First-principles data

## WTiCrC3 (P-6m2), P-6m2 order with 0% unlike pairs
PET-OMat-S (machine-learned potential) results
cell volume per atom: 9.8 Å³/atom

## C₁₈F₁₂ (C2/c, No. 15)
r²SCAN+D3(BJ) results
cell volume per atom: 11.8 Å³/atom

## Sc₄BiTe₃ (Pmmm, No. 47)
DFT-r2SCAN results
cell volume per atom: 26.0 Å³/atom

## Li₃MoO₃H₃ (R3, No. 146)
DFT-PBEsol results
cell volume per atom: 9.8 Å³/atom

## C₇BrF₄N (Pna2₁, No. 33), P = 3 GPa
r²SCAN+D3(BJ) results
cell volume per atom: 12.0 Å³/atom
measured: C7BrF4N (Pna21) at ambient pressure: volume = 14.34 Å³/atom (180 K, diffraction)

## BaVO₃ (Cmmm, No. 65)
r²SCAN+rVV10 results
cell volume per atom: 12.0 Å³/atom

## AlGa₃PAs₂Sb (P1, No. 1)
DFT-HSE06 results
cell volume per atom: 23.6 Å³/atom

## strontium hexaboride (Pm3̄m, No. 221)
PET-OMat-S (machine-learned potential) results
cell volume per atom: 10.5 Å³/atom

## Pd2AgCu3 (P4/mmm)
DFT-r2SCAN results
cell volume per atom: 13.6 Å³/atom

## W5Co (Cmmm), -1.5% uniaxial strain along [100]
EAM (force field) results
cell volume per atom: 15.3 Å³/atom

## CoFe (Cmme, No. 67)
PET-OMat-S (machine-learned potential) results
cell volume per atom: 11.4 Å³/atom
measured: CoFe (Pm-3m): volume = 11.66 Å³/atom (diffraction)

## Mg₂NiAg (Fm3̄m, No. 225)
DFT-r2SCAN results
cell volume per atom: 15.9 Å³/atom

## FeB-type TiSi (Pnma)
DFT-r2SCAN results
cell volume per atom: 14.7 Å³/atom

## Co₄Al₃ (I4/mmm, No. 139)
DFT-r2SCAN results
cell volume per atom: 12.1 Å³/atom

## Ba2Pb2Sb2O (I4/mmm)
N12 results
cell volume per atom: 31.3 Å³/atom

## potassium niobate (Pm3̄m, No. 221), [001] axis strained uniaxially by -1%
MACE-MPA-0 (machine-learned potential) results
cell volume per atom: 13.3 Å³/atom
measured: unstrained KNbO3 (P4mm): volume = 12.98 Å³/atom (diffraction)